Calculated properties

A neutral native Se interstitial in Y5SiSe5 (P-1) (33-site supercell, all Δμ = 0 relative to the elemental phases) was studied in HSE06 hybrid DFT (remark: doubtful: it includes the strain energy of another functional's geometry), where its defect formation energy equals 0.6 eV.

Ni substituting for Al (site 1 of 5) in Sr2AuAl7 (P4mm) (1 in 28) was studied in DFT (PBEsol), where its substitution energy equals -0.1 eV.

Within r2SCAN meta-GGA, a Sb dopant on an As site (site 1 of 3) in Al7P4As3 (Cm) (substituted fraction x = 1/6) is found to have a unit-cell parameter a of 17.24 Å, a lattice parameter b of 3.960 Å, a c of 9.689 Å, an average distance from the impurity site to the 4 nearest atoms of 2.592 Å and a ΔV_atom/V_atom of 1.841 %.

The (100) surface of PuOBr (P4/nmm) (6.1 Å film) was studied in r2SCAN meta-GGA (remark: doubtful), where its density of states within about 0.2 eV of the Fermi energy equals 0.966 states/eV per atom and its spin polarization near the Fermi level equals 100 %.

Within MACE-MPA-0+D3(BJ) (machine-learned potential), Hg2SnGeAs3P (P1) is found to have a bulk modulus K of 50 GPa.

A (010) slab of MgCu2SiSSe3 (Cm) (d_slab = 7.9 Å) was studied in HSE06 hybrid DFT, where its specific surface energy equals 0.5 J/m^2.

In experiments on VO2 (P42/mnm), the volume is 9.77 Å³/atom (diffraction). rutile VO2 (P42/mnm) was studied in r2SCAN meta-GGA, where its atomic volume equals 10 Å³/atom.

Within r2SCAN meta-GGA, a neutral Ba vacancy in BaRhPtIn2 (P4/nmm) (30-atom cell) is found to have a density of states within about 0.4 eV of the Fermi energy of 0.456 states/eV per atom.

Ag substituting for Pd in Hf2PdCu2 (P4/mbm) (1 in 6) was studied in r2SCAN meta-GGA, where its unit-cell parameter a equals 6.878 Å, its c equals 3.452 Å, its average distance from the impurity site to the 4 nearest atoms equals 2.709 Å and its ΔV_atom/V_atom equals 0.655 %.

Within HSE06 hybrid DFT, a (001) slab of Ba2MgO3 (C2/c) (d_slab = 6.2 Å) is found to have a calculated E_gap of 3.6 eV.

Within r2SCAN meta-GGA, a (11-20) slab of RhCo3Pt (R3m) (d_slab = 3.9 Å) is found to have a specific surface energy of 2.3 J/m^2.

A Ga dopant on an Al site in LaZnAl (P4/nmm) (substituted fraction x = 1/8) was studied in r2SCAN meta-GGA, where its unit-cell parameter a equals 4.363 Å, its c equals 7.420 Å, its average distance from the impurity site to the 4 nearest atoms equals 2.678 Å and its ΔV_atom/V_atom equals 0.016 %.

Zn4Hf3SnO12 (P-1) was studied in r2SCAN meta-GGA, where its Sn–neighbour distance averaged over the 6 closest atoms equals 2.072 Å.

A (110) slab of HfRhNiSn (F-43m) (d_slab = 9.0 Å) was studied in DFT (PBEsol), where its specific surface energy equals 1.6 J/m^2.

Within DFT (PBEsol), a (100) slab of CaPt3Si (I4mm) (d_slab = 8.0 Å) (remark: doubtful) is found to have a density of states within about 0.2 eV of the Fermi energy of 0.374 states/eV per atom.

Within DFT (PBEsol), the (10-10) surface of SnGe (P63mc) (11.2 Å film, hydrogen-capped) is found to have an electron affinity of 3.9 eV.